DFT results

DFT-PBE run on ZnTlY3P4 in P-43m, +1.6% biaxial strain in the (001) plane finished: volume = 31 Å³ per atom
GW (G₀W₀@PBE) run on NbNO in I4_1md finished: computed smallest direct gap = 2.183 eV [measured: NbNO (P21/c): optical gap 2.1 eV (at an unstated temperature, on a film)]
DFT-PBE run on Ba2SnTiO6 in Fm-3m, -2% biaxial strain in the (001) plane finished: density = 6.646 g/cm³, mean distance to the nearest neighbour = 2.158 Å, shortest distance from Ti to its first shell of neighbours = 1.955 Å, longest distance from Ti to its first shell of neighbours = 2.031 Å, strain normal to the (001) plane = 1.487 %
DFT-PBE run on Al3P2Sb in P3m1 finished: computed smallest direct gap = 0.717 eV
MACE-MPA-0 (machine-learned potential) run on Na2AlBC2 in P-6m2 finished: energy of formation = 0.4 eV per atom
PET-OMat-S (machine-learned potential) run on GaCuAuLi in F-43m finished: energy of formation = -0.3 eV per atom
rVV10 run on PbCdS2 in P4/mmm, on the lattice of SnCdS2 finished: density of states within about 0.2 eV of the Fermi level = 0.144 states/eV per atom, shear modulus (Hill average) = 31.44 GPa, Young's modulus (Hill average) = 82.55 GPa, elastic constant C11 = 114.2 GPa, elastic constant C12 = 73.55 GPa, elastic constant C13 = 33.05 GPa
MACE-MPA-0 (machine-learned potential) run on Mg7MnAs4 in P-42m finished: lowest optical phonon at the zone centre (negative if imaginary) = -62.16 cm⁻¹